Task: estimate the PBE result for a neutral C vacancy (V_C) in Si2Ge5C (No. 156) (32-atom supercell, referenced to the pure elements) (remark: doubtful: it includes the strain energy of another functional's geometry).
Answer: defect formation energy -1.1 eV

Q: What does LAK give for a SiO2(100) slab (No. 33) (thickness t = 10.3 Å)?
A: The E_vac − E_CBM is 4.6 eV.
When SiO2 (phase not stated) is measured, the electron affinity is 0.9 eV.

Q: What does PBEsol give for a FeCoPt(100) slab (No. 44) (thickness t = 3.9 Å)?
A: The density of states within about 0.2 eV of the Fermi energy is 1.254 states/eV per atom, the DOS spin polarization near EF is -67.36 % and the maximum site-projected spin moment is 2.987 Bohr magnetons.

Task: estimate the PBE result for a neutral Si vacancy (V_Si) (site 2 of 5) in Sn3Ge4Si5 (No. 156) (36-atom supercell, referenced to the pure elements).
Answer: defect formation energy 0.9 eV

Task: estimate the PET-OMat-S (machine-learned potential) result for Co2AlFe (No. 123).
Answer: V/N 12 Å³ per atom

Task: estimate the PBE+D3(BJ) result for a NaAgO(110) slab (No. 216) (thickness t = 10.1 Å) (remark: doubtful: it includes the strain energy of another functional's geometry).
Answer: surface formation energy 0.5 J/m²

Q: What does PET-OMat-S (machine-learned potential) give for Pt2Mo-type VNi2 (No. 71)?
A: The V/N is 11 Å³ per atom.
Experiment gives it a volume of 11.57 Å³/atom (diffraction).

Q: What does PBE give for a 2D sheet of Pb2SeSO6 (remark: doubtful: the cell and its end members may not have kept one structure)?
A: The alloy formation energy referenced to the corresponding PbSeO3 and PbSO3 sheets is 1.755 meV atom⁻¹.

Q: What does PBE give for the (001) surface of EuS (Fm-3m) (8.6 Å film) (remark: doubtful)?
A: The density of states within about 0.2 eV of the Fermi energy is 0.681 states/eV per atom and the DOS spin polarization near EF is 87.34 %.

Task: estimate the PW91 result for a (101) thin film of Al2Cu (thickness: approx. 10 Å).
Answer: density of states within about 0.2 eV of the Fermi energy 0.408 states/eV per atom

Task: estimate the HSEsol result for rhombohedral CrCl3 (R-3).
Answer: theoretical width of the largest electronic gap close to EF 3.988 eV, theoretical energy separation between the highest filled and lowest empty states 3.988 eV and maximum site-projected spin moment 2.956 Bohr magnetons
Experimentally, it has an optical gap of 1.76 eV (single crystal, low-temperature absorbance) and an ordered moment of 2.86 μB (single crystal, for Cr, 5.5 K, single-crystal neutron diffraction).

Task: estimate the MACE-MPA-0 (machine-learned potential) result for a TiSiC2(10-10) slab (No. 186) (thickness t = 5.6 Å).
Answer: surface formation energy 1.9 J/m²